DFT (PBEsol) run on Nb3Ta10 in P-1 finished: atomic volume = 17.6 Å3/atom
HSE06 hybrid DFT run on MoV8Ta in C2/m finished: atomic volume = 13.8 Å3/atom
DFT (PBEsol) run on AlNiTh in P-62m finished: atomic volume = 18.8 Å3/atom
HISS run on FeV3N in Cmcm finished: atomic volume = 10.6 Å3/atom
HSE06 hybrid DFT run on CaScInO4 in Cmc21 finished: atomic volume = 12.2 Å3/atom
DFT (PBEsol) run on BiLaO2Br2 in P4mm finished: atomic volume = 20.5 Å3/atom
SCAN+rVV10 run on InAl2Si3C3N3 in P31m finished: atomic volume = 11.0 Å3/atom
DFT-LDA run on Y2TeSe2 in C2/m finished: atomic volume = 28.7 Å3/atom
MACE-MPA-0 (machine-learned potential) run on PdNiGa2V12 in Fm-3 finished: atomic volume = 13.4 Å3/atom
DFT (PBEsol) run on Mo4W3Ta4 in C2/m finished: atomic volume = 16.1 Å3/atom
PET-OMat-S (machine-learned potential) run on AuNb2C in R3m finished: atomic volume = 15.3 Å3/atom
MACE-MPA-0+D3(BJ) (machine-learned potential) run on EuH2 in Pnma finished: atomic volume = 12.9 Å3/atom [experimental value: volume 14.20 Å³/atom (diffraction)]